First-principles data

Within r2SCAN, lithium triniobate in P2₁/c, monoclinic is found to have a calculated minimum direct band gap of 3.65 eV. In the lab, LiNb3O8 (P21/c) shows a band gap of 3.76 eV (powder, diffuse reflectance).

Ba2TiOF6 in Cc was studied in r2SCAN, where its calculated minimum direct band gap equals 4.45 eV.

Within r²SCAN+rVV10, Ba₅CrN₅ in C2/m, monoclinic is found to have a calculated minimum direct band gap of 0.38 eV.

Within r2SCAN, tungsten trioxide in P2₁/c, monoclinic is found to have a calculated minimum direct band gap of 2.22 eV and a calculated band gap with SOC of 2.20 eV. As measured, WO3 (monoclinic, P21/c) has a band gap of 2.8 eV. As measured, WO3 (phase not stated) has a band gap of 2.8 eV (indirect, approximate).

Within r2SCAN, ordered Hf₀.₅Zr₀.₅O₂ in P1̄, triclinic is found to have a calculated minimum direct band gap of 4.37 eV and a calculated band gap with SOC of 4.31 eV.

Within r²SCAN+rVV10, YBiSe3 in R3m is found to have a calculated minimum direct band gap of 1.35 eV and a calculated band gap with SOC of 0.57 eV.

Na₂ZrSe₃ in C2/m, monoclinic was studied in r2SCAN, where its calculated minimum direct band gap equals 1.85 eV.

Within r²SCAN+rVV10, antimony(III) oxyfluoride in Pnma, orthorhombic is found to have a calculated minimum direct band gap of 3.33 eV and a calculated band gap with SOC of 3.27 eV.